* NbRuO4 (Pmn21), 2 + 2 superlattice: PBEsol atomic volume 11.1 A^3/atom
* InCu3 (P63/mmc): r²SCAN atomic volume 13.9 A^3/atom
* VNbKCsN4 (Pmm2), superlattice with a 2 + 2 repeat: PBEsol (remark: doubtful) hole conductivity effective mass (directional harmonic mean) 0.342 m_e
* Sc4Mn2Fe2Si3Ge (Pm), 4 + 4 superlattice: HSE06 calculated energy gap 0.00 eV
* AlAuPt (Cmmm), superlattice with a 1 + 1 repeat: optPBE-vdW compression modulus 141 GPa
* AlAg (P21/m): PBEsol atomic volume 16.6 A^3/atom [measured: AlAg (R-3m): volume 17.18 Å³/atom (diffraction)]
* Zr2Hf2CN2 (I-4m2), superlattice with a 1 + 1 repeat: PET-MAD-S 1.6 (machine-learned potential) enthalpy of formation -1.49 eV/atom
* Al2Pt2Co2TiTa (P2/m), superlattice with a 2 + 2 repeat: r²SCAN enthalpy of formation -0.53 eV/atom
* In2N (P63mc): LAK electronic density of states near the Fermi level (within about 0.4 eV) 0.213 states/eV per atom
* Cd2MgCaBa2Sb2As2 (Cm): PBEsol enthalpy of formation -0.80 eV/atom
* VTiN2 (R-3m), superlattice with a 2 + 2 repeat: r²SCAN electronic density of states near the Fermi level (within about 0.4 eV) 0.608 states/eV per atom
* CdAgCsSe2 (I-4m2): MS-PBEl calculated energy gap 1.16 eV
* Ga7MgCaSr (Pmm2), superlattice with a 1 + 1 repeat: LDA electronic density of states near the Fermi level (within about 0.4 eV) 0.253 states/eV per atom
* AlNb (P4/mmm): r2SCAN+SOC atomic volume 16.7 A^3/atom
* TaSeS (R3m), 1 + 1 superlattice: r²SCAN electronic density of states near the Fermi level (within about 0.4 eV) 0.625 states/eV per atom
* RhNaSe2 (R-3m): r²SCAN lattice constant a 3.778 Å, lattice parameter c 19.76 Å, D_calc 5.790 g/cm3, mean NN distance 2.635 Å, mean separation ⟨d⟩ between rhodium and its 6 closest neighbors 2.520 Å
* GaAlNi2Pd2Pt2 (Pmmm), superlattice with a 2 + 2 repeat: LDA (remark: doubtful: it includes the strain energy of another functional's geometry) enthalpy of formation -0.53 eV/atom
* Zr6Ge2N (P-31m): r²SCAN calculated energy gap 0.00 eV
* MgCaSrBa (P4mm), superlattice with a 1 + 1 repeat: MACE-MPA-0 (machine-learned potential) atomic volume 44.6 A^3/atom
* Zn2Cu2Ge (P-3m1): MACE-MPA-0 (machine-learned potential) atomic volume 15.2 A^3/atom
* FeMn (Pm-3m): PBEsol D_calc 8.636 g/cm3, mean NN distance 2.401 Å, lattice constant a 2.772 Å, mean separation ⟨d⟩ between manganese and its 8 closest neighbors 2.401 Å
* Al2Ni (Fm-3m): PBEsol compression modulus 120 GPa
* InMn3Cr2 (P4/mmm): WC electronic density of states near the Fermi level (within about 0.4 eV) 1.038 states/eV per atom
* Cu2ScZrSi2 (P21/m), superlattice with a 1 + 1 repeat: r²SCAN calculated energy gap 0.00 eV
* AlRbAs (C2/m): PET-OMat-S+D3(BJ) (machine-learned potential) atomic volume 27.1 A^3/atom
* Mg2PbSnSe2Te2 (P3m1), superlattice with a 2 + 2 repeat: r²SCAN hole conductivity effective mass (directional harmonic mean) 0.737 m_e
* ζ-Nb4C3: LDA calculated energy gap 0.00 eV
* Cu2SnIn (P-6m2), superlattice with a 1 + 1 repeat: PET-OMAD-S (machine-learned potential) θ_D from elastic constants 228.2 K
* TiSe (P-6m2): HSE12s calculated energy gap 0.00 eV
* Au3InBi2 (I4/mmm): PBEsol enthalpy of formation -0.03 eV/atom
* TaNb3Co2Ni2 (I4mm), 1 + 1 superlattice: HSE06 atomic volume 14.1 A^3/atom
* CoPdMnNi (P3m1), 3 + 3 superlattice: r²SCAN (remark: doubtful) atomic volume 12.8 A^3/atom